Computed values

## Ge10 Si1 Sn1 [Pm, monoclinic]
LDA results
density of states within about 0.4 eV of the Fermi level: 0.057 states/eV per atom

## Al3B3N5P [P3m1]
rev-vdW-DF2 results
density of states within about 0.4 eV of the Fermi level: 0.066 states/eV per atom

## magnesium rhodium phosphide MgRh<sub>6</sub>P<sub>4</sub> [P-6m2, hexagonal], (0001)-plane biaxial strain: +2%
LDA results
density of states within about 0.4 eV of the Fermi level: 0.461 states/eV per atom

## RuCo2NiSi8 [Pmmm], +1.5% biaxial strain in the (001) plane, other dimensions held
r²SCAN results
density of states within about 0.4 eV of the Fermi level: 0.331 states/eV per atom
mean in-plane stress, positive in tension: 5.806 GPa

## W5Mo2N7 [P-6m2], +3% shear strain between [0001] and [11-20]
r2SCAN+rVV10 results
density of states within about 0.4 eV of the Fermi level: 0.507 states/eV per atom

## niobium tungsten molybdenum sulfide NbW<sub>2</sub>MoS<sub>8</sub> [P3m1, trigonal], (0001)-plane biaxial strain: -1%
r2SCAN+D3(BJ) results
density of states within about 0.4 eV of the Fermi level: 0.194 states/eV per atom
energy relative to the unstrained cell: 3.478 meV/atom
mean in-plane stress, positive in tension: -2.973 GPa

## Mo3 Re1 S4 Te4 [Pm, monoclinic], (001) biaxial strain, ε<sub>∥</sub> = +2.4%, ε<sub>⊥</sub> = 0
r2SCAN+D3(BJ) results
density of states within about 0.4 eV of the Fermi level: 0.344 states/eV per atom
energy relative to the unstrained cell: 16.02 meV/atom
mean in-plane stress, positive in tension: 4.795 GPa

## tantalum niobium carbide TaNbC<sub>2</sub> [P-3m1, trigonal]
r²SCAN results
density of states within about 0.4 eV of the Fermi level: 0.326 states/eV per atom

## cadmium iron oxide CdFeO<sub>2</sub> [Pmmm, orthorhombic]
GGA-PBE results
density of states within about 0.4 eV of the Fermi level: 0.662 states/eV per atom
largest spin moment on one atom: 3.529 μB

## Ge1 Sb4 Si2 [P2<sub>1</sub>/m, monoclinic]
GGA-PBE results
density of states within about 0.4 eV of the Fermi level: 0.351 states/eV per atom

## copper gallium selenide CuGaSe<sub>2</sub> [Pmn2<sub>1</sub>, orthorhombic]
PBE+rVV10L results
density of states within about 0.4 eV of the Fermi level: 0.076 states/eV per atom

## tantalum molybdenum sulfide TaMo<sub>3</sub>S<sub>8</sub> [P-6m2, hexagonal], uniaxial strain ∥ [0001]: +4.5%, transverse dimensions constant
PBE+D3(BJ) results
density of states within about 0.4 eV of the Fermi level: 0.174 states/eV per atom
energy relative to the unstrained cell: 5.464 meV/atom
uniaxial stress, positive in tension: 1.919 GPa

## As2 Ga3 In3 N4 [P3m1, trigonal], (10-10)-plane biaxial strain: +0.5%
GGA-PBE results
density of states within about 0.4 eV of the Fermi level: 0.083 states/eV per atom
energy relative to the unstrained cell: 0.464 meV/atom
mean in-plane stress, positive in tension: 0.870 GPa

## SnMo2ReS8 [P3m1]
LDA results
density of states within about 0.4 eV of the Fermi level: 0.284 states/eV per atom

## TaW2ReS8 [P-6m2]
LDA results
density of states within about 0.4 eV of the Fermi level: 0.386 states/eV per atom
largest spin moment on one atom: 0.006 μB

## Zr-V-W-Re compound Zr<sub>4</sub>V<sub>4</sub>W<sub>3</sub>Re [C2/m, monoclinic], uniaxial strain ∥ [100]: +2%, transverse dimensions constant
GGA-PBE results
remark: doubtful
density of states within about 0.4 eV of the Fermi level: 0.987 states/eV per atom

## hafnium ruthenium titanium oxide HfRuTi<sub>2</sub>O<sub>8</sub> [P2, monoclinic], same cell size and shape as HfZrTi<sub>2</sub>O<sub>8</sub>
GGA-PBE results
remark: doubtful
density of states within about 0.4 eV of the Fermi level: 0.285 states/eV per atom

## As7 Ge1 Zr4 [Pm, monoclinic]
r²SCAN results
density of states within about 0.4 eV of the Fermi level: 0.205 states/eV per atom

## NbSeTe [P-6m2], P-6m2 order with 35% unlike pairs
PBE+D3(BJ) results
remark: doubtful
density of states within about 0.4 eV of the Fermi level: 0.806 states/eV per atom

## Ni-In-Bi compound Ni<sub>8</sub>In<sub>3</sub>Bi [P-6m2, hexagonal]
GGA-PBEsol results
density of states within about 0.4 eV of the Fermi level: 0.759 states/eV per atom

## Ag3Cu3Sn2 [Pm], -1.6% uniaxial strain along [001]
PBEsol+D3 results
density of states within about 0.4 eV of the Fermi level: 0.263 states/eV per atom

## niobium cobalt germanide Nb<sub>4</sub>Co<sub>7</sub>Ge<sub>6</sub> [Im-3m, cubic]
GGA-PBE results
density of states within about 0.4 eV of the Fermi level: 0.836 states/eV per atom
spin polarisation near the Fermi level: 15.48 %
largest spin moment on one atom: 0.610 μB

## Mg-Mn-Sn compound MgMn<sub>6</sub>Sn<sub>6</sub> [P6/mmm, hexagonal]
LDA results
density of states within about 0.4 eV of the Fermi level: 0.717 states/eV per atom
spin polarisation near the Fermi level: -25.48 %
largest spin moment on one atom: 2.259 μB
experiment: ordered moment = 2.32 μB (powder, for Mn, 2 K, neutron diffraction)

## Ba3Sn2Te7 [I4/mmm], at 1 GPa
r²SCAN results
remark: doubtful
density of states within about 0.4 eV of the Fermi level: 0.294 states/eV per atom

## Sn2WMoS8 [Pmm2], -1.5% uniaxial strain along [100]
r2SCAN+rVV10 results
density of states within about 0.4 eV of the Fermi level: 0.329 states/eV per atom

## magnesium technetium oxide MgTc<sub>4</sub>O<sub>8</sub> [R-3m, rhombohedral], same cell size and shape as MgMn<sub>4</sub>O<sub>8</sub>
GGA-PBE results
density of states within about 0.4 eV of the Fermi level: 0.470 states/eV per atom

## tungsten molybdenum silicide W<sub>3</sub>MoSi<sub>8</sub> [C2/m, monoclinic], ε_[100] = -2.25%, uniaxial
r2SCAN+rVV10 results
density of states within about 0.4 eV of the Fermi level: 0.096 states/eV per atom

## Ta-W compound TaW<sub>3</sub> [R-3m, rhombohedral]
GGA-PBE results
density of states within about 0.4 eV of the Fermi level: 1.034 states/eV per atom

## BaSr2Ru3O9 [Cmmm], -4.5% biaxial strain in the (100) plane, other dimensions held
GGA-PBE results
density of states within about 0.4 eV of the Fermi level: 0.605 states/eV per atom
spin polarisation near the Fermi level: -0.28 %
energy relative to the unstrained cell: 68.57 meV/atom
mean in-plane stress, positive in tension: -20.90 GPa

## nickel germanide Ni<sub>5</sub>Ge<sub>3</sub> [C2/c, monoclinic], ε_[001] = +2%, uniaxial
GGA-PBEsol results
density of states within about 0.4 eV of the Fermi level: 0.530 states/eV per atom
energy relative to the unstrained cell: 2.482 meV/atom
uniaxial stress, positive in tension: 3.304 GPa

## TiP [P-6m2]
LDA (VWN) results
density of states within about 0.4 eV of the Fermi level: 1.003 states/eV per atom
spin polarisation near the Fermi level: 0.25 %
largest spin moment on one atom: 0.266 μB

## niobium nickel tin silicide Nb<sub>8</sub>Ni<sub>2</sub>SnSi [P422, tetragonal]
GGA-PBE results
density of states within about 0.4 eV of the Fermi level: 0.862 states/eV per atom